Computed values

PET-MAD-S 1.6 (machine-learned potential) predicts that RuWNb2N3 (Imm2) has a lowest optical-branch frequency at the BZ center (negative for an imaginary mode) of -71.66 1/cm.
DFT (PBEsol) gives ordered Hg0.5Zn0.5Se (R3m) a computed band gap of 0.00 eV.
DFT (PBEsol) gives TaSi2 (Fddd) a near-Fermi-level density of states (DOS, window half-width ≈ 0.2 eV) of 0.286 states/eV per atom.
DFT-LDA gives ordered Cd0.75Hg0.25S0.25Te0.75 (R3m) a lattice parameter along the a axis of 8.887 angstrom, a cell parameter along the c axis of 10.81 angstrom, a density ρ of 6.421 g/cc, a mean distance to the closest neighbouring atom of 2.634 angstrom and a S–neighbour distance averaged over the 4 closest atoms of 2.560 angstrom.
DFT-LDA gives Ag2ReCl6 (R-3) a total magnetic moment per atom of 0.00 μ_B/atom.
DFT (PBEsol) gives a neutral Ni vacancy in Ni2Zn3Si (Fd-3m) (24-atom cell, from the pure elements) (remark: doubtful: it includes the strain energy of another functional's geometry) a ΔEf of 2.08 eV.
DFT (PBE) predicts that a 2D sheet of AlN (P-6m2) (1L nanosheet) (remark: doubtful: it includes the strain energy of another functional's geometry) has a ΔEf of -0.83 eV per atom.
rigid-ion Morse (force field) gives ZrGeO4 (F222) (remark: doubtful: it relaxed to a cell whose proportions differ from the given one's by over 8%) an average volume per atom of 12.3 Å^3/atom. Experimentally, ZrGeO4 (I41/a) has a volume of 10.41 Å³/atom (diffraction).
DFT (PBE) predicts that the neutral V_{O} defect (next to 2 Nb) in ordered KTa0.5Nb0.5O3 (P4/mmm) (30-atom supercell) has a computed largest spacing between adjacent energy levels near the Fermi level of 1.831 eV and a computed energy of the lowest unoccupied state relative to the highest occupied state of 0.000 eV. When undoped KTa0.5Nb0.5O3 (alloy) is measured, the band gap is 3.6 eV.
r2SCAN meta-GGA predicts that the (010) surface of In4GaAs2Sb3 (Cm) (6.7 Å film) has an electron affinity χ of 4.42 eV.
Stillinger-Weber (force field) gives Cd6Te4SSe (Cm) a bulk modulus K of 46 GPa.
DFT (PBEsol) predicts that the (010) surface plane of orthorhombic PtSi (7.2 Å thick) has a WF of 4.95 eV. Measurements on PtSi (Pnma) find a work function of 5.4 eV (300 K).
DFT-LDA gives a 2D sheet of gamma-InSe (R3m) (3-layer-thick film) a harmonic average of the effective mass of holes over crystal directions of 1.437 m_0.
DFT-LDA predicts that FeB-type TiSi (Pnma) has an average volume per atom of 14.1 Å^3/atom.
DFT (PBEsol) gives the neutral V_{Cd} defect (site 4 of 4) in ordered CdS0.875Se0.125 (Cmmm) (32-atom host supercell, chemical potentials taken from the elemental phases) (remark: doubtful) a ΔEf of 2.56 eV.
DFT (PBEsol) predicts that the (11-20) surface of Al2CO (P-6m2) (5.2 Å film) has a computed lowest direct bandgap of 2.470 eV.
r2SCAN meta-GGA gives a 2D sheet of Bi2Te2S (R-3m) (2-layer-thick film) an ionization potential (IP) of 5.27 eV.
DFT (PBE) gives the neutral V_{Bi} defect in BiRb3 (P63/mmc) (Rb-rich environment, 24 atoms per supercell) a ΔEf of 0.64 eV.
MACE-MPA-0 (machine-learned potential) predicts that the (0001) surface plane of 1T-MnLi2O2 (5.2 Å thick) has a surface formation energy of 0.43 J/m².
SevenNet-l3i5 (machine-learned potential) gives ordered In0.4Ga0.6As0.6Sb0.4 (R3m) an elastic modulus C44 of 15.54 GPa, a Voigt-Reuss-Hill Poisson ratio ν_VRH of 0.322 and a Vickers hardness (empirical model) of 2.658 GPa.
vdW-DF-cx gives a 2D sheet of PtSn2S2Se4 (Cm) (2-layer-thick film) (remark: doubtful) an ionization potential (IP) of 5.75 eV.
r2SCAN meta-GGA predicts that the neutral F_{i} defect in Zn2CdTe3 (P3m1) (24-atom supercell) (remark: doubtful) has a total magnetic moment per cell of 0.421 Bohr magnetons and a largest single-site spin moment (m_max) of 0.057 Bohr magnetons.
PET-OMat-S (machine-learned potential) gives the (001) surface plane of GeTe (Pnma) (6.4 Å thick) a surface formation energy of 0.33 J/m².
DFT (PBEsol) gives a film, in (110) orientation, of Mo2W (ca. 9 Å thick) a WF of 4.78 eV.
r2SCAN meta-GGA predicts that the (100) surface plane of tetragonal ZrOS (9.0 Å thick) has a surface formation energy of 0.98 J/m².
r2SCAN meta-GGA gives the (100) surface plane of In4CuAg (I422) (10.2 Å thick) a surface formation energy of 0.59 J/m².
WC predicts that ZnLi (Cmmm) has a near-Fermi-level density of states (DOS, window half-width ≈ 0.4 eV) of 0.308 states/eV per atom.
PW91 gives NbTi4N5 (Immm) a near-Fermi-level density of states (DOS, window half-width ≈ 0.2 eV) of 0.452 states/eV per atom.
MACE-MPA-0 (machine-learned potential) predicts that a 2D sheet of SnTiSe4 (P2/m) (1L nanosheet) (remark: doubtful: it includes the strain energy of another functional's geometry) has a ΔEf of -0.68 eV per atom.
PW91 gives a film, in (11-20) orientation, of Sb (≈9 Å thick, Sb → As substitution at the outermost Sb sites) a computed band gap of 0.00 eV.
DFT (PBEsol) gives Sc2AlN3 (C2/m) a ΔEf of -1.75 eV per atom.
rSCAN gives the (110) surface plane of Ba2S3 (I41md) (8.3 Å thick) (remark: doubtful: it includes the strain energy of another functional's geometry) a surface formation energy of 0.44 J/m².